{"formula": "W", "sg": "Fd-3m", "case": "+1.5% equibiaxial strain in (001)", "xc": "EAM (force field)", "volume [Å³ per atom]": 17.2, "experiment": "unstrained W (Im-3m): volume = 15.85 Å³/atom (298 K, diffraction)"}
{"formula": "Y3PdIn5", "sg": "P-62m", "xc": "DFT (PBEsol)", "lowest optical phonon at the zone centre (negative if imaginary) [cm⁻¹]": 70.55}
{"formula": "CaNa2Se2", "sg": "P-3m1", "xc": "PET-OMAD-S (machine-learned potential)", "lowest optical phonon at the zone centre (negative if imaginary) [cm⁻¹]": 90.25}
{"formula": "CsCrSO6", "sg": "P312", "case": "fixed CsMoSO6 cell", "xc": "LAK", "calculated band gap [eV]": 0.39}
{"formula": "Mn2FeCoC4", "sg": "I-4", "case": "[001] axis strained uniaxially by -1.2%", "xc": "PBEsol+DMFT", "largest lasting moment of a d shell in the paramagnet [μB]": 0.630, "largest instantaneous moment of a d shell [μB]": 1.941, "mass enhancement of the quasiparticles": 1.800}
{"formula": "YbPt5", "sg": "Cm", "case": "-1% biaxial strain in the (001) plane", "xc": "hybrid DFT (HSE06)", "density of states within about 0.2 eV of the Fermi level [states/eV per atom]": 0.811}
{"formula": "IrRhPt4Al8", "sg": "P2/m", "xc": "rev-vdW-DF2", "volume [Å³ per atom]": 15.3}
{"formula": "PbMgSSe", "sg": "R3m", "case": "ordering with R3m symmetry, 25% of pairs unlike", "xc": "SevenNet-0 (machine-learned potential)", "transverse speed of sound in a polycrystal [km/s]": 1.998, "elastic Debye temperature [K]": 231.7}
{"formula": "CuAl8", "sg": "I4/mmm", "case": "fixed NbAl8 cell", "xc": "DFT (r2SCAN)", "density of states within about 0.2 eV of the Fermi level [states/eV per atom]": 0.314}
{"formula": "layered perovskite K2NiF4", "xc": "PBEsol+DMFT", "remark": "not the ground state", "largest lasting moment of a d shell in the paramagnet [μB]": 1.928, "largest instantaneous moment of a d shell [μB]": 1.946}
{"formula": "Ti4IrCo", "sg": "P4/mmm", "xc": "SevenNet-0 (machine-learned potential)", "formation energy [eV per atom]": -0.54}
{"formula": "Cd3ZnSeTe3", "sg": "P3m1", "xc": "DFT (PBEsol)", "elastic Debye temperature [K]": 174.9}
{"formula": "In3Ga5Se5S3", "sg": "P3m1", "case": "+1.5% biaxial strain in the (0001) plane, other dimensions held", "xc": "HSE06+D3(BJ)", "calculated smallest direct gap [eV]": 1.403}
{"formula": "Mg2SnSiN4", "sg": "I-4", "case": "+2% uniaxial strain along [001], other dimensions held", "xc": "MACE-MPA-0 (machine-learned potential)", "energy relative to the unstrained cell [meV/atom]": 3.047, "uniaxial stress, positive in tension [GPa]": 3.809}
{"formula": "YAu2GaAl", "sg": "P4/nmm", "xc": "MS-B86bl", "volume [Å³ per atom]": 19.6}
{"formula": "BaBe2CdB2O6F2", "sg": "P-3", "case": "fixed BaBe2ZnB2O6F2 cell", "xc": "DFT (r2SCAN)", "calculated band gap [eV]": 5.50}
{"formula": "MoPd2", "sg": "Fmmm", "case": "fixed CrPd2 cell", "xc": "AM05", "calculated band gap [eV]": 0.00}
{"formula": "Sn2PtS6", "sg": "C2/m", "case": "under 6 GPa", "xc": "HISS", "calculated smallest direct gap [eV]": 2.429, "hole mass (harmonic mean over directions) [m_e]": 0.502}
{"formula": "Ag3Sn5", "sg": "Cm", "xc": "hybrid DFT (HSE06)", "calculated band gap [eV]": 0.00}
{"formula": "CsKI2O6", "sg": "Pm", "case": "-0.75% biaxial strain in the (001) plane", "xc": "vdW-DF3-opt2", "calculated band gap [eV]": 2.99}
{"formula": "ZrIrNiSn", "sg": "R3m", "xc": "hybrid DFT (HSE06)", "calculated band gap [eV]": 0.00}
{"formula": "Pt2S3", "sg": "R-3m", "case": "under 4.5 GPa", "xc": "vdW-DF2", "density of states within about 0.2 eV of the Fermi level [states/eV per atom]": 0.240}
{"formula": "IrPdGe2Si2", "sg": "R-3m", "xc": "DFT (r2SCAN)", "density of states within about 0.2 eV of the Fermi level [states/eV per atom]": 0.235}
{"formula": "Hf3Cu4SiGe", "sg": "P-6", "xc": "AM05", "remark": "doubtful: it includes the strain energy of another functional's geometry", "formation energy [eV per atom]": -0.53}